DFT results

Pb2SiC (space group Pmm2), -3.6% uniaxial strain along [001], other dimensions held | SCAN | mean density of states in a window of roughly ±0.2 eV centred on EF 0.326 states/eV per atom | mean Fermi speed 9.485 10⁵ m/s
Heusler MnRh₂Sn | PW91 | heat of formation -0.39 eV per atom
BiSeCl (space group Pnma), +1.12% shear strain between [010] and [001] | PBE+D3(BJ) | mean distance to the closest neighbouring atom 2.836 Å | shortest bond length from Cl to its first coordination sphere 2.939 Å | first-shell Cl bond distance (max.) 2.952 Å
willemite-II Si3N4 (space group I-43d), +0.8% uniaxial strain along [001] | DFT (PBE) | E(ε) − E(0) 0.450 meV atom⁻¹ | axial stress under uniaxial loading (tensile positive) 1.932 GPa
CoNi₂RhAl₄ (space group Imma) | DFT (LDA) | mean density of states in a window of roughly ±0.4 eV centred on EF 0.543 states/eV per atom | degree of spin polarisation around EF 0.56 % | largest on-site spin moment 0.128 μB
IrRhPd2 (space group C2/m), -3% uniaxial strain along [001], other dimensions held | DFT (PBEsol) | mean distance to the closest neighbouring atom 2.650 Å | shortest bond length from Pd to its first coordination sphere 2.648 Å | first-shell Pd bond distance (max.) 2.715 Å
MgTi₄O₈ (space group R-3m), biaxial ε∥ = +0.5%, (0001) plane | DFT (LDA) | cell volume per atom 10.8 Å³ per atom
Ti₂TaNbN₄ (space group R3m), biaxial ε∥ = +1.6%, (0001) plane | DFT (r2SCAN) | mean density of states in a window of roughly ±0.2 eV centred on EF 0.429 states/eV per atom | E(ε) − E(0) 6.613 meV atom⁻¹ | half-trace of the in-plane stress tensor (compression negative) 6.699 GPa
BaSrZr₂O₆ (space group Fm-3m) | DFT (r2SCAN) | electron effective mass m* 0.51 m₀
Ga₃B₃N₅As (space group P3m1), biaxial ε∥ = -1.6%, (0001) plane | PBE+D3(BJ) | a-axis length 2.756 Å | lattice parameter c 17.59 Å | calculated density 5.545 g/cm³ | mean distance to the closest neighbouring atom 1.746 Å | shortest bond length from As to its first coordination sphere 2.445 Å | first-shell As bond distance (max.) 2.445 Å
CdZn₃Se₂Te₂ (space group Pm), under an applied pressure of 1.5 GPa | Stillinger-Weber (force field) | cell volume per atom 26.1 Å³ per atom
W2In2PC (space group Amm2) | DFT (LDA) | heat of formation 0.20 eV per atom
GeSi2O6 (space group C222), +1.6% uniaxial strain along [001], other dimensions held | DFT (PBEsol) (remark: doubtful) | shortest bond length from Ge to its first coordination sphere 1.754 Å | first-shell Ge bond distance (max.) 1.754 Å
LaYN₂ (space group P4/mmm) | DFT (PBE) | calculated density 6.317 g/cm³ | mean distance to the closest neighbouring atom 2.561 Å
ZrTiO₄ (space group I-4m2) | DFT (PBE) | calculated E_gap 2.22 eV [experiment: ZrTiO4 (alloy, Pbcn): band gap 3.65 eV (diffuse reflectance at room temperature)]
AgIn (space group P-6m2) | DFT (PBEsol) | mean density of states in a window of roughly ±0.2 eV centred on EF 0.283 states/eV per atom | mean Fermi speed 11.26 10⁵ m/s